{"compound": "AsPN2F4", "space_group": "Cm, no. 8", "method": "PBE+D3(BJ)", "E_form [eV per atom]": -1.3}
{"compound": "2H-WS2", "method": "DFT (LDA)", "remark": "without LO-TO splitting", "highest-frequency Γ mode without LO–TO splitting [cm^-1]": 441, "lab value": "highest zone-centre phonon 438.3 cm⁻¹ (powder, 300 K, infrared reflectance)"}
{"compound": "Sr3ZrTi2O9", "space_group": "Cmmm, no. 65", "system": "biaxial ε_∥ = -2.25%, (001) plane", "method": "DFT (r2SCAN)", "strain-induced change in total energy [meV atom⁻¹]": 17.39, "⟨σ_∥⟩ (tension positive) [GPa]": -9.888}
{"compound": "baddeleyite-type TiO2", "space_group": "P21/c", "system": "-1% biaxial strain in the (010) plane", "method": "HSE03", "calculated direct gap E_g,dir [eV]": 3.437, "lab value": "unstrained TiO2 (anatase, I41/amd): smallest direct gap 3.5 eV"}
{"compound": "Cs2PtCl6", "space_group": "Fm-3m, no. 225", "system": "-1.5% uniaxial strain parallel to [001]", "method": "DFT-PBE", "volume [Å³/atom]": 33, "lab value": "unstrained Cs2PtCl6 (Fm-3m): volume 29.41 Å³/atom (diffraction)"}
{"compound": "VO2", "space_group": "I4/mmm, no. 139", "system": "in the ferromagnetic phase", "method": "DFT-PBE", "volume [Å³/atom]": 24, "lab value": "VO2 (P21/c): volume 9.79 Å³/atom (diffraction)"}
{"compound": "Sr2ZnN2", "space_group": "I4/mmm", "system": "+1% biaxial strain in the (001) plane", "method": "DFT-PBEsol", "ε_⊥ (normal to the (001) plane) [%]": -0.412}
{"compound": "Sn2S3Se", "space_group": "P3m1, no. 156", "system": "ε_biax = +1% in the (0001) plane, all other strains zero", "method": "PBE0@PBE", "calculated bandgap [eV]": 2.1}
{"compound": "PbSi2Ge3", "space_group": "P3m1", "method": "PET-OMat-S (machine-learned potential)", "E_form [eV per atom]": 0.2}
{"compound": "VNbO4", "space_group": "Cmmm", "method": "DFT-PBEsol", "mean density of states in a window of roughly ±0.2 eV centred on E_F [states/eV per atom]": 0.564, "spin polarization near the Fermi level [%]": 82.72, "max. atomic spin moment m_s [μB]": 1.485}
{"compound": "MgZnO2", "space_group": "R-3m", "system": "+1.2% uniaxial strain along [0001]", "method": "DFT-PBE", "remark": "without LO-TO splitting", "highest-frequency Γ mode without LO–TO splitting [cm^-1]": 517}
{"compound": "CoNiSi2", "space_group": "Pmn21, no. 31", "method": "DFT-PBEsol", "mass per unit volume [g/cm^3]": 6.223, "average nearest-neighbor distance [Å]": 2.255, "cell parameter a [Å]": 3.137, "cell parameter along the b axis [Å]": 5.167, "unit cell dimension c [Å]": 5.723, "average Co-site bond length (10 nearest neighbors) [Å]": 2.459}
{"compound": "Cs2TeCl3Br3", "space_group": "R3m, no. 160", "method": "DFT-PBEsol", "mass per unit volume [g/cm^3]": 4.051, "average nearest-neighbor distance [Å]": 2.865, "cell parameter a [Å]": 7.559, "unit cell dimension c [Å]": 18.38, "average Cs-site bond length (12 nearest neighbors) [Å]": 3.771}
{"compound": "W2MoO9", "space_group": "Cmmm", "system": "-0.75% biaxial strain in the (001) plane", "method": "PET-MAD-S 1.6 (machine-learned potential)", "volume [Å³/atom]": 15}
{"compound": "AlB2N3", "space_group": "Cmcm", "system": "at 4 GPa", "method": "rev-vdW-DF2", "cell parameter a [Å]": 2.664, "cell parameter along the b axis [Å]": 14.34, "unit cell dimension c [Å]": 6.035, "mass per unit volume [g/cm^3]": 2.612, "average nearest-neighbor distance [Å]": 1.485, "shortest Al nearest-neighbour distance [Å]": 1.717}
{"compound": "RuO2", "space_group": "Pa-3, no. 205", "method": "DFT (LDA)", "volume [Å³/atom]": 9, "lab value": "RuO2 (P42/mnm): volume 10.45 Å³/atom (diffraction)"}
{"compound": "Co2OS", "space_group": "P-4m2", "system": "spins alternating (110) planes", "method": "DFT-PBE", "mean density of states in a window of roughly ±0.4 eV centred on E_F [states/eV per atom]": 1.248, "max. atomic spin moment m_s [μB]": 0.000, "relative energy (reference: run with ferromagnetic initial moments) [meV per Co atom]": 22.96}
{"compound": "cubic Ti2C", "system": "biaxial ε_∥ = -1.5%, (001) plane", "method": "GFN1-xTB (tight binding)", "strain-induced change in total energy [meV atom⁻¹]": 5.166, "⟨σ_∥⟩ (tension positive) [GPa]": -4.866}
{"compound": "Ge5SiN8", "space_group": "F-43m, no. 216", "method": "PET-MAD-S 1.6+D3(BJ) (machine-learned potential)", "E_form [eV per atom]": -0.3}
{"compound": "TiNbCu4", "space_group": "F-43m", "method": "DFT (LDA)", "volume [Å³/atom]": 13}
{"compound": "ZnWO4", "space_group": "P2/c", "system": "+1% biaxial strain in the (001) plane", "method": "DFT-PBEsol", "remark": "doubtful", "hole effective mass m_h* harmonically averaged over directions [m0]": 2.117}
{"compound": "In2PAs", "space_group": "Pmn21, no. 31", "method": "GFN1-xTB (tight binding)", "elastic Debye temperature θ_D [K]": 213.4}
{"compound": "CaTiO3", "space_group": "P4mm, no. 99", "method": "MACE-MPA-0 (machine-learned potential)", "E_form [eV per atom]": -3.3, "lab value": "CaTiO3 (perovskite, Pnma): formation enthalpy -1661 kJ/mol (298.15 K)"}
{"compound": "Re2V2S7Se", "space_group": "Pm, no. 6", "method": "r2SCAN+rVV10", "mean density of states in a window of roughly ±0.4 eV centred on E_F [states/eV per atom]": 0.526}
{"compound": "SnO2", "system": "2D form", "method": "DFT-PBE", "ionization potential (IP) [eV]": 8.3}
{"compound": "Zr3Ni3Sb4", "space_group": "I-43d, no. 220", "system": "external pressure of 7.5 GPa", "method": "DFT (r2SCAN)", "lowest optical phonon frequency at Γ (imaginary shown as negative) [cm^-1]": 98.16}
{"compound": "ZrTiSi4", "space_group": "F222, no. 22", "method": "PET-OMat-S (machine-learned potential)", "volume [Å³/atom]": 16}
{"compound": "siderite (FeCO3)", "space_group": "R-3c", "system": "on the lattice of MnCO3", "method": "DFT-PBEsol", "max. atomic spin moment m_s [μB]": 3.478, "lab value": "unstrained FeCO3 (calcite type, R-3c): ordered moment 5 μB (for Fe, neutron diffraction)"}
{"compound": "tetragonal Mo2B", "system": "biaxial ε_∥ = +2%, (001) plane", "method": "DFT-PBEsol", "mean density of states in a window of roughly ±0.2 eV centred on E_F [states/eV per atom]": 0.761, "strain-induced change in total energy [meV atom⁻¹]": 14.96, "⟨σ_∥⟩ (tension positive) [GPa]": 9.810}
{"compound": "MnTe", "space_group": "Fm-3m, no. 225", "system": "ferromagnetic (001) sheets with alternating magnetization", "method": "PW91", "mean density of states in a window of roughly ±0.4 eV centred on E_F [states/eV per atom]": 0.680, "max. atomic spin moment m_s [μB]": 3.955, "lab value": "MnTe (NiAs type, P63/mmc): ordered moment 5 μB (for Mn)"}
{"compound": "HfGeTi2O8", "space_group": "P2", "system": "+2.4% biaxial strain in the (001) plane, other dimensions held", "method": "DFT (r2SCAN)", "average nearest-neighbor distance [Å]": 1.953, "shortest Ge nearest-neighbour distance [Å]": 1.906, "longest Ge bond length in the first coordination shell [Å]": 1.961}
{"compound": "ZnSiO3", "space_group": "Ibam, no. 72", "system": "biaxial ε_∥ = -1.5%, (001) plane", "method": "DFT-PBEsol", "longest O bond length in the first coordination shell [Å]": 1.643, "ε_⊥ (normal to the (001) plane) [%]": -0.348}